{"formula": "Hf2SSe2Te", "sg": "P3m1", "case": "P3m1 order with 10% unlike pairs", "xc": "PBE+D3(BJ)", "volume [Å³ per atom]": 24.6}
{"formula": "NaHF2", "sg": "R-3m", "case": "-3.6% uniaxial strain along [0001]", "xc": "optB86b-vdW", "volume [Å³ per atom]": 11.9, "expt.": "unstrained NaHF2 (R-3m): volume 11.98 Å³/atom (diffraction)"}
{"formula": "Ga3SbN4", "sg": "P-43m", "xc": "PET-MAD-S 1.6 (machine-learned potential)", "volume [Å³ per atom]": 13.0}
{"formula": "2H-AlN", "xc": "rSCAN", "volume [Å³ per atom]": 10.4, "expt.": "volume 10.43 Å³/atom (diffraction)"}
{"formula": "Co3NiSi8", "sg": "C2/m", "xc": "PET-OMat-S (machine-learned potential)", "volume [Å³ per atom]": 12.8}
{"formula": "Na2FeSnO4", "sg": "Pmn21", "xc": "PBE+U", "volume [Å³ per atom]": 15.5}
{"formula": "Ge3Sn3N8", "sg": "R-3m", "xc": "PBEsol", "volume [Å³ per atom]": 11.6}
{"formula": "TaGe", "sg": "F-43m", "xc": "r2SCAN", "volume [Å³ per atom]": 24.6}